Simulation summary

Q: What does MACE-MPA-0 (machine-learned potential) give for Ag2Ru5 in I4/mmm?
A: The elastic constant C44 is 79.48 GPa, the Poisson's ratio (Hill average) is 0.276, the longitudinal speed of sound in a polycrystal is 5.178 km/s, the transverse speed of sound in a polycrystal is 2.880 km/s and the elastic Debye temperature is 386.6 K.

Task: estimate the SevenNet-0 (machine-learned potential) result for Co2Ti2Dy in I4/mmm (uniaxially strained by +1.5% along [100]) (remark: doubtful: it relaxed to a cell whose proportions differ from the given one's by over 8%).
Answer: volume 16.8 Å³ per atom

Q: What does LDA give for W in Im-3m?
A: The density of states within about 0.2 eV of the Fermi level is 0.468 states/eV per atom, the mean Fermi velocity is 8.460 10⁵ m/s, the Drude plasma energy (mean over directions) is 8.158 eV and the resistivity times mean free path, ρλ (mean over directions) is 7.466 10⁻¹⁶ Ω m².
As measured, W (Im-3m) has a plasma energy of 6.2 eV (295 K, Drude fit). As measured, W (Im-3m) has a product of resistivity and mean free path of 10.1 10⁻¹⁶ Ω m² (film, by Fuchs' model, Fuchs-Sondheimer fit of resistivity against thickness).

Task: estimate the MACE-MPA-0+D3(BJ) (machine-learned potential) result for AgNaBeSiSe4 in I-4 (uniaxially strained by -0.8% along [110]).
Answer: energy relative to the unstrained cell -0.252 meV/atom and uniaxial stress, positive in tension 0.298 GPa

Q: What does N12 give for Al3InSc4N8 in R3m?
A: The volume is 10.1 Å³ per atom.

Q: What does DD-r2SCANH give for CdZn3Mg2Se2Te4 in C2?
A: The computed band gap is 2.48 eV.

Q: What does r²SCAN give for Sr2MnZnO2S2 in Cm?
A: The net magnetic moment is 0.00 μB per atom.

Task: estimate the HSE06 result for HfGe in P63/mmc (initial structure: NiAs type).
Answer: computed band gap 0.00 eV
Experimentally, HfGe (Pnma) has a band gap of 0 eV (metallic, no gap).

Task: estimate the rigid-ion Morse (force field) result for TiAl2MgO6 in R-3.
Answer: shear modulus (Hill average) 76.43 GPa, Young's modulus (Hill average) 197.7 GPa, elastic constant C11 365.6 GPa, elastic constant C12 166.1 GPa, elastic constant C13 81.85 GPa and elastic constant C33 176.7 GPa

Q: What does PBEsol give for In4As2NP in Cm (remark: without LO-TO splitting)?
A: The highest zone-center phonon frequency is 452 cm⁻¹.

Q: What does PET-OMat-S (machine-learned potential) give for half-Heusler BiCoZr?
A: The formation energy is -0.42 eV per atom.

Task: estimate the PBEsol result for CrV3Nb2 in Cmmm.
Answer: volume 14.2 Å³ per atom